Measurements on unstrained Mg2GeO4 (Fd-3m) find a highest zone-centre phonon of 777 cm⁻¹ (powder, Raman). When Mg2GeO4 in Fd-3m (-3% uniaxial strain along [001]) is calculated with PET-OMAD-S (machine-learned potential) (remark: without LO-TO splitting), the highest Γ-point phonon frequency is 751 cm⁻¹.
We ran r²SCAN+D4 on BaSrCa2O2Te2 in P3m1 (remark: without LO-TO splitting) and found that its highest Γ-point phonon frequency is 555 cm⁻¹.
We ran DFT (r2SCAN) on Mg2CdZnTe4 in Cm (+1.5% uniaxial strain along [010], other dimensions held) (remark: without LO-TO splitting) and found that its highest Γ-point phonon frequency is 260 cm⁻¹.
When ordered AlP0.5Sb0.5 in #160 (under 3 GPa) is calculated with DFT (r2SCAN) (remark: without LO-TO splitting), the highest Γ-point phonon frequency is 440 cm⁻¹.